How well do first-principles methods describe NaGa3Te5 (R32)?

### Volume
| source | value | notes |
|---|---|---|
| lab | 30.28 Å³/atom | diffraction |
| r²SCAN+rVV10 | 30.57 Å³/atom | calculated |